According to PBE, the (100) surface of TiNiGe in Pnma (12.4 Å film) has an E$_{vac}$ − E$_F$ of 2.69 eV.
At the PBE level, the (010) face of Ti$_2$Nb$_3$CN$_4$ in Immm (8.6 Å film) shows an E$_{vac}$ − E$_F$ of 3.12 eV.
At the PBEsol level, the (11$\bar{2}$0) face of MoP (molybdenum monophosphide) in P$\bar{6}$m2 (6.4 Å film) shows an E$_{vac}$ − E$_F$ of 4.61 eV.
At the PBEsol level, the (110) face of ScTaGaAl in Pmm2 (7.1 Å film) shows an E$_{vac}$ − E$_F$ of 4.11 eV.
According to LDA, a sheet of FeS (ferrous sulfide) has an E$_{vac}$ − E$_F$ of 5.06 eV.
At the PBE level, the (001) face of LaMnSi$_2$ in Cmcm (4.0 Å film) shows an E$_{vac}$ − E$_F$ of 3.46 eV.
In experiments on TaSe2 (P63/mmc), the work function is 5.5 eV (film, 4 layers, in-situ ultraviolet photoemission). According to PBE+D3(BJ), a sheet of TaSe$_2$ (tantalum(IV) selenide) in C2/m (1 layer) has an E$_{vac}$ − E$_F$ of 4.87 eV.
According to vdW-DF-cx, the (10$\bar{1}$0) face of CoAu$_3$Cu$_2$Sn$_6$ in P$\bar{3}$m1 (3.6 Å film) has an E$_{vac}$ − E$_F$ of 4.38 eV.
According to PBE, a (11-20) film of Ag (elemental silver) (about 7 Å thick, with Au for the outermost Ag) (remark: doubtful) has an E$_{vac}$ − E$_F$ of 4.86 eV.
As measured, Bi (A7, R-3m) has a work function of 4.36 eV (photoelectric). According to LDA, the (0001) face of rhombohedral elemental bismuth (15.3 Å film) has an E$_{vac}$ − E$_F$ of 4.34 eV.
According to PBE+D3(BJ), a sheet of ordered PtSe$_{1.5}$Te$_{0.5}$ in P3m1 (1 layer) (remark: doubtful) has an E$_{vac}$ − E$_F$ of 4.94 eV.
According to LDA, the (100) face of YRh$_2$Si$_2$ in I4/mmm (4.0 Å film) (remark: doubtful) has an E$_{vac}$ − E$_F$ of 4.27 eV.
At the PBE level, the (100) face of PtPdGeSi in Pmn2$_1$ (7.2 Å film) shows an E$_{vac}$ − E$_F$ of 4.65 eV.
According to PBE, the (11-20) surface of TiTaC2 in R-3m (7.7 Å film) has an E$_{vac}$ − E$_F$ of 3.61 eV.
According to PBE, the (110) face of W$_6$Mo in C2/m (13.0 Å film) has an E$_{vac}$ − E$_F$ of 4.54 eV.
At the LDA level, a (110) film of RhAl (rhodium aluminide) (about 8 Å thick, with Ti for the outermost Al) shows an E$_{vac}$ − E$_F$ of 4.51 eV.
At the PBE level, the (100) face of LaIrSi$_3$ in I4mm (8.6 Å film) shows an E$_{vac}$ − E$_F$ of 4.03 eV.
According to PBEsol, the (110) face of CrFeCoZn in F$\bar{4}$3m (4.1 Å film) has an E$_{vac}$ − E$_F$ of 4.63 eV.
At the PBEsol level, the (001) face of PdSeS in P2$_1$/c (8.5 Å film) shows an E$_{vac}$ − E$_F$ of 4.86 eV.
According to PBEsol, the (010) face of ZrTi$_2$N$_3$ in Immm (6.5 Å film) has an E$_{vac}$ − E$_F$ of 2.73 eV.
Experiment gives MoSi2 (I4/mmm) a work function of 4.73 eV. At the HSE06 level, the (0001) face of beta-moly disilicide in P6$_2$22 (4.4 Å film) shows an E$_{vac}$ − E$_F$ of 4.19 eV.
In the lab, Co (fcc, Fm-3m) shows a work function of 5 eV. At the PBEsol level, the (001) face of beta-cobalt metal (8.7 Å film) shows an E$_{vac}$ − E$_F$ of 4.80 eV.
According to r²SCAN, the (010) face of Ta$_2$WMo$_2$ in Fmmm (9.1 Å film) has an E$_{vac}$ − E$_F$ of 4.72 eV.
At the PBE level, the (001) face of Al$_2$Cu in C2/m (18.0 Å film) shows an E$_{vac}$ − E$_F$ of 4.13 eV.